DFT results

IrRu (R-3m) / DFT-PBE / atomic volume: 14 Å³ per atom
Ta2Nb3N5 (R-3m), at 5 GPa / DFT-PBE / atomic volume: 11 Å³ per atom
Rb2NaFeF6 elpasolite / MACE-MPA-0 (machine-learned potential) / atomic volume: 17 Å³ per atom [experiment: volume 15.15 Å³/atom (293 K, diffraction)]
SnGe4Si (P2_1) / DFT-PBE / atomic volume: 25 Å³ per atom
LaScSb2O6 (R3m) / DFT-PBE / atomic volume: 18 Å³ per atom
Mn3Co3Ni2N2 (P-4m2) / PET-OMat-S (machine-learned potential) / atomic volume: 10 Å³ per atom
InBNP (P-6m2) / DFT (LDA) / atomic volume: 17 Å³ per atom
dhcp aluminum (P6_3/mmc), starting from the P63/mmc structure / DFT-r2SCAN / atomic volume: 16 Å³ per atom [experiment: Al (Fm-3m): volume 16.60 Å³/atom (diffraction)]
Mg2Zn3Se2Te3 (R3m) / DFT-PBEsol / atomic volume: 28 Å³ per atom
ordered Mg0.25Zn0.75O (P3m1) / DFT-PBEsol / atomic volume: 12 Å³ per atom
Hf2CSn MAX phase (P63/mmc) / DFT-PBE / atomic volume: 18 Å³ per atom
ordered Hf0.5Ti0.5Ge (Amm2), +2% biaxial strain parallel to (001) / PET-OMAD-S (machine-learned potential) / atomic volume: 17 Å³ per atom
zinc metasilicate (R32), [0001] axis strained uniaxially by +3.6% / DFT-PBE / atomic volume: 9 Å³ per atom [experiment: unstrained ZnSiO3 (C2/c): volume 11.05 Å³/atom (diffraction)]
MnCoPtNi5 (Immm) / DFT-PBEsol / atomic volume: 11 Å³ per atom
Gd6Pt13Al4 (Im-3m) / PBE+U / atomic volume: 19 Å³ per atom
LaBiAl2O6 (P-3m1) / DFT-PBE / atomic volume: 13 Å³ per atom